orthorhombic HgO / DD-r²SCANH / strong-absorption edge at α = 10 × 10⁴ cm⁻¹ 3.674 eV / reflectance at 589 nm 16.95 % / RI at 589 nm 2.400 / k (589 nm) 0.000 / RI at 193 nm 2.262 / k (193 nm) 1.325 [experimental value: refractive index 2.5 (montroydite, orthorhombic, at 589 nm, single value)]
tetragonal CrZrNbN3 [I4mm] / r²SCAN (remark: doubtful) / atomic volume 10.8 Å³/atom
orthorhombic Ru4PtCu3Al8 [Amm2] / PET-OMat-S (machine-learned potential) / minimum optical phonon frequency ω_min at the Γ point (imaginary modes negative) 81.81 cm-1
tetragonal ordered Ag2Te0.5S2.5 [I4/m] / r²SCAN / lattice parameter along the a axis 8.570 Å / c 5.285 Å / ρ 6.154 g cm⁻³ / average nearest-neighbor distance 2.618 Å / shortest Ag–neighbor distance in the first coordination shell 2.614 Å / longest Ag–neighbour distance in the first coordination sphere 2.834 Å
beta-USi2 [P6/mmm], +1% (10-10) biaxial strain / MS-B86bl / density of states within about 0.2 eV of the Fermi energy 1.626 states/eV per atom / mean carrier speed at the Fermi energy 1.881 10⁵ m/s / spin polarization P close to the Fermi level 47.38 % / highest spin magnetic moment among all atomic sites 1.602 μ_B / E(ε) − E(0) 1.468 meV/atom / mean in-plane stress (negative in compression) 1.632 GPa
C6H9N3S2 [P21] / LDA (remark: doubtful) / direction-averaged hole mass mh (harmonic mean) 3.155 m₀
hexagonal KLuTe2 [P6_3/mmc] / PBEsol / low-frequency dielectric constant 13.4
trigonal Al3NAs2 [P-3m1] / PBEsol (remark: without LO-TO splitting) / ω_max(Γ) 390 cm-1
hexagonal ordered Cs2.5K0.5Bi [P-6m2] / BEEF-vdW / atomic volume 61.4 Å³/atom
tetragonal Cd2ZnS2Se [I4mm] / OFR2 / formation enthalpy -0.57 eV atom⁻¹
VNi [Pm-3m] / r²SCAN / density of states within about 0.2 eV of the Fermi energy 1.126 states/eV per atom / mean carrier speed at the Fermi energy 3.084 10⁵ m/s / spin polarization P close to the Fermi level 9.30 % / highest spin magnetic moment among all atomic sites 1.616 μ_B
orthorhombic Al3Ga4N4P3 [Imm2] / rev-vdW-DF2 / atomic volume 14.8 Å³/atom
rhombohedral Pb2ScBiO6 [R-3] / HSE06 / lattice parameter along the a axis 5.852 Å / c 14.25 Å / ρ 9.007 g cm⁻³ / average nearest-neighbor distance 2.184 Å
cubic VF3 [Pm-3m], moments alternating up-down-up-down / r²SCAN / density of states within about 0.4 eV of the Fermi energy 0.650 states/eV per atom / highest spin magnetic moment among all atomic sites 1.511 μ_B / energy relative to the ferromagnetically initialized solution 45.48 meV per V atom
tetragonal Zr3TaPt4Pd8 [I4/mmm] / HSE06 / calculated bandgap 0.00 eV
rhombohedral ordered InAs0.2Sb0.8 [R3m], biaxially strained by +4.5% in the (0001) plane, cell otherwise fixed / r²SCAN / E(ε) − E(0) 42.02 meV/atom / mean in-plane stress (negative in compression) 3.980 GPa
tetragonal Ba5AgZn4 [P4/mmm] / PET-MAD-S 1.6 (machine-learned potential) / minimum optical phonon frequency ω_min at the Γ point (imaginary modes negative) 19.84 cm-1
trigonal CaPbZn2O2S2 [P3m1] / B3LYP / calculated bandgap 3.77 eV
triclinic ZnTl3AsSe4 [P1], +0.5% (001) biaxial strain / PBEsol / E(ε) − E(0) 0.201 meV/atom / mean in-plane stress (negative in compression) 0.259 GPa
trigonal Ti3MoPd2 [P-3m1], under 8 GPa pressure / PET-OMat-S (machine-learned potential) / atomic volume 15.1 Å³/atom
pyrochlore In2Si2O7, under 10 GPa pressure / RS-DDH / calculated bandgap 4.78 eV
trigonal Ba2ZnO3 [P-3m1] / LDA (remark: without LO-TO splitting) / ω_max(Γ) 448 cm-1
monoclinic Sn3SSe5 [Cm] / rev-vdW-DF2 (remark: doubtful) / electron band mass 0.28 m₀
InNbO4 [P2/c], +2% biaxial strain in the (001) plane, other dimensions held / HSE06 / calculated bandgap 4.66 eV
tetragonal MgV2O4 [I4_1/amd] / PBEsol / net magnetization 0.00 μ_B/atom
Au4Ag3 [Immm] / vdW-DF3-opt1 / density of states within about 0.2 eV of the Fermi energy 0.244 states/eV per atom
tetragonal CaGa2S4 [I4/m] / r²SCAN / atomic volume 24.1 Å³/atom [experimental value: CaGa2S4 (P21/c): volume 22.55 Å³/atom (270 K, diffraction)]
cubic KPbF3 [Pm-3m] / PBEsol+D3 / formation enthalpy -2.61 eV atom⁻¹
triclinic ordered BaSn0.25Ge0.75O3 [P1], -2% (001) biaxial strain / r²SCAN0 / calculated direct band gap 5.767 eV
CaF2-type PtAl2 / HSE06 / calculated bandgap 0.00 eV [experimental value: band gap 0 eV (a metal, no gap)]
SrZrSe3 [Pnma], +0.5% uniaxial strain along [001] / HSE06 / calculated bandgap 0.90 eV
tetragonal YFe2Al2 [I4/mmm] / MACE-MPA-0 (machine-learned potential) / minimum optical phonon frequency ω_min at the Γ point (imaginary modes negative) 141.0 cm-1